Computed values

HSE run on Zn3Si in Pmmm, on the lattice of Cu3Si finished: density of states within about 0.2 eV of the Fermi level = 0.229 states/eV per atom, mean Fermi velocity = 13.95 10⁵ m/s
WC run on KLiZrF₆ in No. 149 finished: volume = 16.4 Å³ per atom
BEEF-vdW run on TaTiN₂ in No. 157 finished: formation energy = -1.24 eV per atom
HSE run on MgCd₂ZnO₄ in No. 74 finished: calculated smallest direct gap = 1.933 eV, hole mass (harmonic mean over directions) = 0.740 m_e
SevenNet-0 (machine-learned potential) run on DyMn₂GeSi in No. 107 finished: formation energy = -0.59 eV per atom
r²SCAN+D3(BJ) run on Ti₃SO₅ in No. 157 (remark: doubtful) finished: hole mass (harmonic mean over directions) = 1.471 m_e
SevenNet-l3i5 (machine-learned potential) run on SrAgF4 in I4/mcm finished: volume = 16.1 Å³ per atom
MACE-MPA-0 (machine-learned potential) run on Ga5NAs4 in I-4 (remark: without LO-TO splitting) finished: highest zone-center phonon frequency = 365 cm⁻¹
GGA-PBEsol run on Ti3Cu4Sn2 in P-62m (remark: doubtful) finished: resistivity from phonons at 300 K (in the basal plane) = 265.5 μΩ cm, resistivity from phonons at 300 K (along c) = 90.77 μΩ cm, electron-phonon coupling constant λ = 0.398, electrons' mean free path at 300 K = 2.100 nm
HISS+SOC run on MgAgCu₂ in No. 139 finished: volume = 15.0 Å³ per atom
HSE run on SrZnNiSi2N in F222 finished: volume = 15.6 Å³ per atom
HSE run on Sc₂O in No. 141 finished: calculated band gap = 0.00 eV
SevenNet-0 (machine-learned potential) run on CaSiSeO₆ in No. 149 finished: volume = 11.4 Å³ per atom
GGA-PBEsol run on Cu₂MnSiSe₄ in No. 121, under biaxial strain of +1.6% in the (001) plane finished: largest spin moment on one atom = 4.199 μB, energy relative to the unstrained cell = 2.624 meV/atom, mean in-plane stress, positive in tension = 1.241 GPa
r²SCAN run on Ga₂SeTe₂ in No. 9, under biaxial strain of -0.5% in the (010) plane finished: energy relative to the unstrained cell = 0.285 meV/atom, mean in-plane stress, positive in tension = -0.305 GPa
r²SCAN+D3(BJ) run on BiSeI in No. 186 finished: formation energy = -0.61 eV per atom [lab value: BiSeI (Pnma): formation enthalpy -102.4 kJ/mol (powder, 298 K, EMF with an ionic-liquid electrolyte)]
r²SCAN run on WO₂ in No. 139 finished: density of states within about 0.4 eV of the Fermi level = 1.286 states/eV per atom
MACE-MPA-0 (machine-learned potential) run on Ba₃Lu₂O₇ in No. 139, under biaxial strain of -1% in the (110) plane finished: lowest optical phonon at the zone centre (negative if imaginary) = 41.48 cm⁻¹
AM05 run on CaO₂ in No. 71 finished: volume = 12.7 Å³ per atom
optB86b-vdW run on NbSe₂ in No. 12 finished: volume = 21.6 Å³ per atom [lab value: NbSe2 (P-6m2): volume 22.24 Å³/atom (diffraction)]
rVV10 run on ZrTiHfS₆ in No. 8 (remark: doubtful) finished: mean electron effective mass = 0.78 electron masses
AK13 run on BaCaZnAs2 in Cmc21 finished: hole mass (harmonic mean over directions) = 0.426 m_e
GGA-PBEsol run on BaCaAuP in F-43m (remark: doubtful) finished: mean electronic relative permittivity = 23.45, mean lattice thermal conductivity at 300 K = 0.803 W/(m K), mean lattice thermal conductivity at 300 K with a single isotope of each element = 0.804 W/(m K), long-wavelength refractive index (mean over directions) = 4.843
DFT-LDA run on AlGeO3 in P-31m (remark: doubtful: it includes the strain energy of another functional's geometry) finished: formation energy = -2.57 eV per atom
vdW-DF2 run on NaSr₂AgCl₆ in No. 146 (remark: doubtful) finished: hole mass (harmonic mean over directions) = 4.868 m_e
GGA-PBEsol run on VMoN₂ in No. 164 finished: volume = 9.1 Å³ per atom
HSE run on γ'-MoC in No. 194 finished: lowest optical phonon at the zone centre (negative if imaginary) = 156.4 cm⁻¹
r²SCAN run on Mg4RhAg in P4/mmm finished: lattice constant a = 3.263 Å, lattice constant c = 10.13 Å, density = 4.744 g/cm³, mean distance to the nearest neighbour = 2.761 Å, shortest distance from Rh to its first shell of neighbours = 2.693 Å, longest distance from Rh to its first shell of neighbours = 2.693 Å
LAK run on Y₂Ir₂Li in No. 71 finished: density of states within about 0.2 eV of the Fermi level = 0.381 states/eV per atom
r²SCAN run on Sc₆S₂Se₂Te₅ in No. 12 (remark: doubtful: it includes the strain energy of another functional's geometry) finished: formation energy = -1.66 eV per atom
Stillinger-Weber (force field) run on HgZnTe₂ in No. 122, under an applied pressure of 3 GPa finished: volume = 29.2 Å³ per atom
GGA-PBEsol run on MgSc2GeO6 in P-3m1, +0.8% biaxial strain in the (0001) plane finished: volume = 11.8 Å³ per atom